With r2SCAN+D3(BJ), we obtain for KTl2TaSe4 in No. 121 a hole mass (harmonic mean over directions) of 0.566 m_e.
Calculations on Pb2SnI6 in R-3m with r2SCAN+rVV10 yield a mean electron effective mass of 0.38 electron masses.
Calculations on TiN2O6F2 in No. 147 with HSE06+BSE yield a binding energy of the lowest direct exciton of 1.344 eV, an energy of the lowest bright exciton of 3.098 eV and a refractive index at 589 nm with excitons of 2.089.
Calculations on LuYBi2 in No. 12 with HISS yield a density of states within about 0.4 eV of the Fermi level of 0.086 states/eV per atom.
Calculations on Ti4CN3 in I4/mmm with PET-OMat-S (machine-learned potential) yield a lowest optical phonon at the zone centre (negative if imaginary) of 206.1 cm⁻¹.
With DFT (r2SCAN), we obtain for SrCaSn3O8 in No. 8 a static dielectric constant of 9.0.
Calculations on CsBiF4 in No. 123 with DFT (LDA) (remark: without LO-TO splitting) yield a highest zone-center phonon frequency of 382 cm⁻¹.
With BLYP, we obtain for MgScCuSn in No. 216 (remark: without LO-TO splitting) a highest zone-center phonon frequency of 232 cm⁻¹.
With MACE-MPA-0 (machine-learned potential), we obtain for LiLuNiSn in No. 216 a lowest optical phonon at the zone centre (negative if imaginary) of 145.5 cm⁻¹.
Calculations on MgCd4Te5 in No. 160 (+2.25% strain applied along the [1-100] axis) with DFT-PBEsol (remark: without LO-TO splitting) yield a highest zone-center phonon frequency of 259 cm⁻¹.
With DFT (r2SCAN), we obtain for L10 ZnPt a density of states within about 0.4 eV of the Fermi level of 0.208 states/eV per atom and a highest zone-centre vibration of the computed cell of 198.1 cm⁻¹.
Calculations on LiAgAl2Te4 in No. 121 with hybrid DFT (HSE06) yield a calculated band gap of 1.99 eV.
With DFT (r2SCAN), we obtain for Au3AsS4 in No. 31 (remark: doubtful: the gap is so narrow that the bands may be inverted) a hole mass (harmonic mean over directions) of 0.453 m_e.
With DFT (r2SCAN), we obtain for Fe2SiGe in No. 123 a formation energy of 0.07 eV per atom.
Calculations on ZrNbAl4 in No. 216 with PBEsol+DMFT yield a largest lasting moment of a d shell in the paramagnet of 0.023 μB, a largest instantaneous moment of a d shell of 1.746 μB and a mass enhancement of the quasiparticles of 1.043.
With MS2, we obtain for Na2PbS2 in No. 164 a calculated smallest direct gap of 2.029 eV.
Calculations on Sc2Al2BiSb in I4mm with PET-OMat-S (machine-learned potential) yield a shear modulus (Hill average) of 16.80 GPa, a Young's modulus (Hill average) of 46.07 GPa, an elastic constant C11 of 98.81 GPa, an elastic constant C12 of 38.60 GPa, an elastic constant C13 of 45.50 GPa and an elastic constant C33 of 79.76 GPa.
With PET-MAD-S 1.6 (machine-learned potential), we obtain for RbNaCaH4 in No. 107 (remark: without LO-TO splitting) a highest zone-center phonon frequency of 1304 cm⁻¹.
When Rb2LiGaF6 (R-3m) is measured, the volume is 14.17 Å³/atom (diffraction). With PET-OMat-S (machine-learned potential), we obtain for Rb2LiGaF6 in No. 225 a volume of 14.4 Å³ per atom.
With DFT (r2SCAN), we obtain for Sc4Bi2AsTe in No. 65 a mean distance from As to its 6 nearest neighbours of 2.784 Å.
With hybrid DFT (HSE06), we obtain for Pb8S3Se4Te in R3m a calculated band gap of 0.84 eV.
With LDA+U+SOC, we obtain for MgGd3O in Pm-3m (remark: not the ground state) a density of states within about 0.2 eV of the Fermi level of 0.747 states/eV per atom, a largest spin moment on one atom of 6.960 μB and a largest orbital moment on one atom, in size of 0.003 μB.
Calculations on MnPd2O6 in P-31m with MS2 (remark: doubtful: it includes the strain energy of another functional's geometry) yield a formation energy of -0.88 eV per atom.
With DFT-PBEsol, we obtain for CaIn2PbBr6 in R3 a volume of 35.5 Å³ per atom.
With r2SCAN+D4, we obtain for InBiSb2O6 in No. 7 a mean electronic relative permittivity of 4.490 and a long-wavelength refractive index (mean over directions) of 2.119.
Calculations on Fr4BiAsSb4 in No. 42 with hybrid DFT (HSE06) yield a calculated smallest direct gap of 0.765 eV.
As measured, Pt2Si (I4/mmm) has a resistivity of 35.2 μΩ cm (film, 295 K, four-point probe). Calculations on Pt2Si in I4/mmm (-1% uniaxial strain along [001]) with DFT (r2SCAN) yield a resistivity at 300 K of 4.3 μΩ cm.
Calculations on CdAlGaSe2Te2 in No. 5 with DFT (LDA) (remark: doubtful: it includes the strain energy of another functional's geometry) yield a formation energy of -0.49 eV per atom.
With DFT-PBEsol, we obtain for Sn2SeS3 in No. 5 a static dielectric constant of 11.1.
Calculations on Cs2PoBrCl5 in No. 107 ((100) plane strained biaxially by +1%) with rev-vdW-DF2 yield a calculated band gap of 3.06 eV.
Calculations on SrYSi in No. 139 (in the SrYGa lattice) with DFT-PBEsol yield a resistivity times mean free path, ρλ (along c) of 30.59 10⁻¹⁶ Ω m².
Calculations on Hg7Sn in No. 225 with DFT-PBEsol yield a bulk modulus of 43 GPa.